First-principles data

## zinc-blende cadmium(II) selenide(110) surface, 8.6 Å thick film
PBE0@PBE results
VBM depth below vacuum: 6.67 eV
experiment: CdSe (wurtzite, P63mc): ionisation energy = 6.62 eV ((110) face, photothreshold)

## CdO (cadmium monoxide) (Pm-3n, #223)
hybrid DFT (HSE06) results
volume: 20.3 Å³ per atom
experiment: CdO (Fm-3m): volume = 12.95 Å³/atom (diffraction)

## Ba2SrMnS6 (Fm-3m, #225)
DFT (r2SCAN) results
D(E) averaged from about 0.4 eV below to about 0.4 eV above E_F: 0.706 states/eV per atom
spin polarisation in the vicinity of the Fermi level: -10.64 %
maximum atom-resolved spin moment: 2.879 μB

## ordered In0.5Al0.5P0.5Sb0.5 (P2_1/m, #11), neutral Al monovacancy, 32 atoms per supercell
MS0 results
D(E) averaged from about 0.4 eV below to about 0.4 eV above E_F: 0.334 states/eV per atom

## Zr6C3O2 (C2/m, #12)
BEEF-vdW results
remark: doubtful: it includes the strain energy of another functional's geometry
heat of formation: -1.57 eV atom⁻¹

## TiV3 (Cmcm, #63)
MS1 results
remark: doubtful: it includes the strain energy of another functional's geometry
heat of formation: 0.07 eV atom⁻¹

## Zn2Al3MnS8 (R-3m, #166)
PET-OMat-S (machine-learned potential) results
shear modulus (VRH average): 45.31 GPa
VRH Young's modulus: 114.1 GPa
stiffness matrix element C11: 148.9 GPa
stiffness matrix element C12: 49.07 GPa
stiffness matrix element C13: 40.16 GPa
stiffness matrix element C33: 154.6 GPa

## HfZr5In6(001) surface (Immm, #71), 13.2 Å thick film
DFT (r2SCAN) results
work function: 3.92 eV

## RuRh4Pt7 (P-3m1, #164)
PET-OMAD-S (machine-learned potential) results
B_0: 274 GPa

## Mg2Si (dimagnesium silicide) (P-62m, #189), Al incorporated on the Si sublattice (site 2 of 2), 1 in every 18 substituted
DFT (LDA) results
D(E) averaged from about 0.4 eV below to about 0.4 eV above E_F: 0.251 states/eV per atom

## orthorhombic copper germanium selenide, Ga incorporated on the Ge sublattice, 1 in every 5 substituted
vdW-DF-cx results
D(E) averaged from about 0.4 eV below to about 0.4 eV above E_F: 0.250 states/eV per atom

## HfO2 (hafnium(IV) oxide) (Pmn2_1, #31), (010) facet, 10.2 Å thick film
DFT (PBEsol) results
specific surface energy: 1.02 J m-2

## IrPt3Sb8 (R-3, #148), neutral He in an interstitial position, 24-atom cell, chemical potentials of the pure elements
DFT (r2SCAN) results
energy of formation: 2.06 eV

## Rb2Cu2STe (Amm2), N substituting for S, 1 in 6
MACE-MPA-0 (machine-learned potential) results
substitutional energy: 3.43 eV

## Hf2Ti2BiSb(100) surface (I4mm, #107), 5.9 Å thick film
DFT (PBEsol) results
remark: doubtful: the cells may differ in a second way, such as a distortion that only some of them made, so their differences needn't come from the stated change
specific surface energy: 1.70 J m-2

## LaAl3Ge2 (P6_3/mmc, #194), Cd incorporated on the Al sublattice (7-fold site), 1 in every 18 substituted
PET-OMat-S (machine-learned potential) results
substitutional energy: 0.41 eV